Calculated properties

At the DFT (PBE) level, Mn₃Ge [Pm3̄m, #221] shows a net moment of 1.32 μB/atom. In the lab, Mn3Ge (D0_22, I4/mmm) shows a saturation moment per atom of 0.23 μB (298 K, composition Mn3.4Ge).
At the DFT (PBEsol) level, ferrite (iron) ((001) biaxial strain, ε_∥ = +3%, ε_⊥ = 0) shows a net moment of 2.26 μB/atom. When unstrained Fe (bcc, Im-3m) is measured, the saturation moment per atom is 2.219 μB (extrapolated to 0 K).
According to r2SCAN+D3(BJ)-ATM, HfTi₂VO₈ [Pm, #6] has a net moment of 0.08 μB/atom.
At the DFT (PBEsol) level, Sr₂RuSnO₆ [P4/mbm, #127] shows a net moment of 0.12 μB/atom.
At the RPBE level, WCrO₄ [Cmmm, #65] shows a net moment of 0.00 μB/atom.
At the DFT (PBEsol) level, potassium hexafluorocobaltate(III) [Fm3̄m, #225] ((001) plane strained biaxially by +1.5%) shows a net moment of 0.40 μB/atom.
According to DFT (r2SCAN), BiCrMn₆O₁₂ [Cm, #8] has a net moment of 1.35 μB/atom.
According to PW91, NaCrSe₂ [R3̄m, #166] has a net moment of 0.75 μB/atom. Measurements on NaCrSe2 (R-3m) find a saturation moment per atom of 0.75 μB (single crystal, in a saturating field, 2 K, SQUID magnetometry).
At the DFT (PBE) level, Mg₂CrNi₅B₂ [P4/mbm, #127] shows a net moment of 0.39 μB/atom.
At the DFT (PBE) level, Ni₂PBr [P3m1, #156] shows a net moment of 0.24 μB/atom.
At the TPSS level, WTiV₂O₈ [P2/m, #10] shows a net moment of 0.28 μB/atom.
According to DFT (PBE), AgCo3 [Pmmm] (on the lattice of FeCo3) has a net moment of 1.17 μB/atom.
According to DFT (PBE), Ca₂CrO₄ [I4/mmm, #139] ((001) biaxial strain, ε_∥ = +3%, ε_⊥ = 0) has a net moment of 0.29 μB/atom.
According to DFT (PBEsol), CdCr₂Te₄ [Fd3̄m, #227] has a net moment of 0.85 μB/atom.
At the PBE+U level, Fe9Co3O16 [P-4m2] shows a net moment of 0.96 μB/atom.
At the AM05 level, Fe2CoNiB4 [Pm] shows a net moment of 0.14 μB/atom.
At the DFT (r2SCAN) level, FePd₂PtNi₄ [P4mm, #99] (uniaxially strained by +2.25% along [001]) shows a net moment of 0.89 μB/atom.
At the DFT (PBE) level, CuGaCr₂Se₆ [R3, #146] (uniaxially strained by +1% along [0001]) shows a net moment of 0.44 μB/atom.
According to DFT (PBE), L10 NiFe [P4/mmm, #123] (P = 15 GPa) has a net moment of 1.50 μB/atom. As measured, Fe0.5Ni0.5 (alloy, Fm-3m) at ambient pressure has a saturation moment per atom of 1.65 μB (magnetisation).
At the WC level, MnZrO₃ [R3̄, #148] shows a net moment of 0.00 μB/atom.
At the DFT (PBE) level, CoPtAl₂ [P4/mmm, #123] shows a net moment of 0.19 μB/atom.
According to DFT (PBEsol), a 2D form of chromium ditelluride (uniaxial Δa/a_0 = +0.8%, with a the shortest lattice vector) has a net moment of 0.79 μB/atom.
According to PBE+U, Mn2Pb5BiO10 [I4/mmm] has a net moment of 0.39 μB/atom.
At the DFT (PBE) level, Sb₂MnFeO₆ [R3, #146] (remark: not the ground state) shows a net moment of 0.71 μB/atom.